CaMgSi2O6 (C2/c): calculated and measured properties

Debye temperature. Calculations give 561 K with r2SCAN meta-GGA. Measurements give 662 K (298 K, from elastic constants) and 668 K (single crystal, from elastic constants, mean sound speed from measured single-crystal elastic constants).

Longitudinal speed of sound. Calculations give 7.1 km/s with r2SCAN meta-GGA. In the lab it is 7.8 km/s (diopside, mean value for mineral) and 7.859 km/s (diopside, single crystal, 298 K, Hill average from single-crystal elastic constants, Brillouin scattering).

Young's modulus. Calculations give 114 GPa with r2SCAN meta-GGA. Experiment gives 160.3 GPa (diopside, isotropic mean value for mineral).

Density. Calculations give 2.88 g/cm³ with r2SCAN meta-GGA. In the lab it is 3.29 g/cm³ (diopside, typical natural mineral), 3.3 g/cm³ (diopside, monoclinic) and 3.28 g/cm³.

Bulk modulus. Calculations give 79.7 GPa with r2SCAN meta-GGA. In the lab it is 114 GPa (diopside, 298 K, isothermal).

Volume. Calculations give 12.49 Å³/atom with r2SCAN meta-GGA. Measurements give 10.96 Å³/atom (297 K, diffraction), 10.97 Å³/atom (diffraction) and 10.98 Å³/atom (diffraction).

Formation energy. Calculations give -3.114 eV/atom with r2SCAN meta-GGA. Measurements give -3201.5 kJ/mol, or -3.3181 eV/atom (formation enthalpy, diopside, 298.15 K) and -765.4 kcal/mol, or -3.319 eV/atom (formation enthalpy, diopside, 298 K).